Computed values

Task: estimate the DFT (r2SCAN) result for Sc5Y (R32).
Answer: shortest Sc–Sc distance 3.28 angstrom and minimum Y–Sc interatomic distance 3.34 angstrom

Task: estimate the r2SCAN+rVV10 result for PaCr2Se6 (C2/m).
Answer: μ0M 0.30 T and spin polarization of the density of states at the Fermi level 29 %

Q: What does r2SCAN+rVV10 give for C2S7Cl6 (P-1)?
A: The volume is 24.7 Å3/atom.
As measured, it has a volume of 25.15 Å³/atom (diffraction).

Task: estimate the hybrid DFT (HSE06) result for cubic perovskite NiAgF3.
Answer: calculated direct band gap 3.70 eV

Q: What does r2SCAN+rVV10 give for Ti2CrSe6 (C2/m)?
A: The mean Bader charge on chromium atoms is 1.21 e, the mean Bader charge on titanium atoms is 1.70 e and the mean Bader charge on selenium atoms is -0.77 e.

Q: What does DFT (r2SCAN) give for Y3Zn8Ga3 (Immm)?
A: The mean Bader charge on yttrium atoms is 1.64 e, the mean Bader charge on zinc atoms is -0.45 e and the mean Bader charge on gallium atoms is -0.45 e.

Q: What does DFT (r2SCAN) give for Al5Rh6Si (Immm)?
A: The σ_abs/V for a small spherical nanoparticle in water at λ = 400–700 nm is 18 μm²/μm³ and the σ_abs/V for a small spherical nanoparticle in water at λ = 700–1350 nm is 7.1 μm²/μm³.

Task: estimate the hybrid DFT (HSE06) result for SmH2I (R-3m) (remark: 4f levels left out).
Answer: calculated band gap Eg 2.32 eV

Q: What does DFT (r2SCAN) give for LaZnSn (P63/mmc)?
A: The EFG Vzz (Zn) is 2.03 ×10²¹ V/m², the asymmetry parameter of the electric field gradient at Zn is 0.00, the Zn quadrupolar coupling constant CQ (absolute value) is 5.98 MHz, the highest nuclear quadrupole resonance frequency of zinc is 1.79 MHz, the EFG Vzz (Sn) is -6.83 ×10²¹ V/m² and the asymmetry parameter of the electric field gradient at Sn is 0.00.

Task: estimate the DFT (r2SCAN) result for VGaSe3 (Pnma).
Answer: total magnetic moment per atom 0.00 μB per atom

Q: What does DFT (r2SCAN) give for Zr6NS (R32)?
A: The S quadrupolar coupling constant CQ (absolute value) is 0.810 MHz and the highest nuclear quadrupole resonance frequency of sulfur is 0.405 MHz.

Task: estimate the DFT (r2SCAN) result for Sr2Pd3Ge5 (Ibam).
Answer: ε2 at 3 eV excluding the intraband (Drude) term 8.3 and ε2 at 5 eV excluding the intraband (Drude) term 7.5

Q: What does DFT (r2SCAN) give for PdDy2BaO5 (P4/mbm)?
A: The per-atom electron population of the occupied O(2p) states is 5.0 and the barycentre of the filled part of the O 2p band referenced to the valence band edge Ev is -2.58 eV.

Task: estimate the r2SCAN+rVV10 result for CuPmCaSe3 (P21/m).
Answer: minimum Cu–Se interatomic distance 2.48 angstrom, minimum Pm–Se interatomic distance 2.86 angstrom and minimum Ca–Se interatomic distance 2.99 angstrom

Q: What does r2SCAN+rVV10 give for InMg2Rb2Br7 (I4/mmm)?
A: The minimum Mg–Br interatomic distance is 2.62 angstrom, the minimum Rb–Br interatomic distance is 3.38 angstrom and the minimum In–Br interatomic distance is 3.66 angstrom.

Task: estimate the r2SCAN+rVV10 result for AgLa5Se8 (I-4).
Answer: crystal density 6.48 g cm⁻³

Task: estimate the DFT (r2SCAN) result for GaCo2La (R-3m).
Answer: reflectivity at 450 nm 51 %, reflectivity at 550 nm 56 %, reflectivity at 633 nm 58 % and reflectivity at 650 nm 59 %

Task: estimate the r2SCAN+U result for Eu2RuH6 (Fm-3m).
Answer: mean Eu spin moment together with the spin it induces in its surroundings 7 μB

Q: What does DFT (r2SCAN) give for Rh3V (Pm-3m)?
A: The plasma energy is 5.68 eV, the r.m.s. Fermi speed is 5.68 ×10⁵ m/s and the product of resistivity and mean free path is 9.24 ×10⁻¹⁶ Ω m².

Q: What does r2SCAN+rVV10 shifted to the HSE06 gap give for C2O2Cl2 (Pbca)?
A: The photon energy hν at the 1 per micron onset of direct absorption is 4.29 eV, the calculated energy difference ΔE (absorption onset minus band gap) is 0.08 eV, the photon energy hν at the 10 per micron onset of direct absorption is 5.21 eV, the absorption coefficient at 589 nm from direct transitions is 0.00 per μm and the photovoltaic efficiency limit of a 0.5 μm film from direct optical transitions is 0.0 %.

Task: estimate the DFT (r2SCAN) result for LaPO4 (I41/amd).
Answer: bulk elastic modulus 124 GPa
When LaPO4 (P21/c) is measured, the bulk modulus is 117 GPa (polycrystal).

Task: estimate the r2SCAN+U result for SnFeAc2O6 (P21/c).
Answer: per-atom electron population of the occupied Sn(5s) states 0.6, barycentre of the filled part of the Sn 5s band referenced to the valence band edge Ev -7.96 eV, per-atom electron population of the occupied Sn(5p) states 0.8, barycentre of the filled part of the Sn 5p band referenced to the valence band edge Ev -5.36 eV, per-atom electron population of the occupied O(2p) states 4.9 and barycentre of the filled part of the O 2p band referenced to the valence band edge Ev -3.59 eV

Q: What does r2SCAN+rVV10 give for In2MgBa2Sb4 (C2/m)?
A: The σ_abs/V for a small spherical nanoparticle in water at λ = 400–700 nm is 11 μm²/μm³ and the σ_abs/V for a small spherical nanoparticle in water at λ = 700–1350 nm is 9.1 μm²/μm³.

Q: What does DFT (r2SCAN) give for zinc-blende Ge0.5Si0.5?
A: The shear modulus is 63.9 GPa, the Young's modulus is 153 GPa, the lateral contraction ratio ν is 0.20, the crystal density is 3.92 g cm⁻³, the bulk modulus under hydrostatic loading is 84.4 GPa and the universal elastic anisotropy (AU) is 0.26.

Q: What does DFT (r2SCAN) give for InPd9Zr2 (I4mm)?
A: The real part of the relative permittivity at 633 nm is 14 and the imaginary dielectric function ε2(633 nm) is 33.

Task: estimate the DFT (r2SCAN) result for Ca8NiAu2 (C2/m).
Answer: mean Bader charge on calcium atoms 1.14 e, mean Bader charge on nickel atoms -3.32 e and mean Bader charge on gold atoms -2.89 e

Task: estimate the DFT (r2SCAN) result for ScCuSrTe2S (Cmcm).
Answer: calculated spin-orbit-corrected direct band-gap energy 0.80 eV

Q: What does DFT (r2SCAN) give for Pt7Nb (C2/m)?
A: The ε2 at 0.5 eV excluding the intraband (Drude) term is 127, the ε2 at 0.75 eV excluding the intraband (Drude) term is 95, the ε2 at 1 eV excluding the intraband (Drude) term is 70, the ε2 at 1.25 eV excluding the intraband (Drude) term is 59, the ε2 at 1.5 eV excluding the intraband (Drude) term is 51 and the ε2 at 2 eV excluding the intraband (Drude) term is 37.

Q: What does DFT (r2SCAN) give for In3Pt4Sr2 (Cmce)?
A: The reflectivity at 450 nm is 48 %, the reflectivity at 550 nm is 53 %, the reflectivity at 633 nm is 61 % and the reflectivity at 650 nm is 62 %.

Task: estimate the DFT (r2SCAN) result for Zr2Se3 (C2/m).
Answer: real part of the relative permittivity at 633 nm 0.63 and imaginary dielectric function ε2(633 nm) 4.9

Q: What does DFT (r2SCAN) give for SnInPd4Y2 (P-3m1)?
A: The ε2 at 0.5 eV excluding the intraband (Drude) term is 79, the ε2 at 0.75 eV excluding the intraband (Drude) term is 25, the ε2 at 1 eV excluding the intraband (Drude) term is 18, the ε2 at 1.25 eV excluding the intraband (Drude) term is 16, the ε2 at 1.5 eV excluding the intraband (Drude) term is 12 and the ε2 at 2 eV excluding the intraband (Drude) term is 6.2.

Task: estimate the r2SCAN+rVV10 result for RbSrYCl6 (P-31c).
Answer: CBM effective mass 6.40 m_0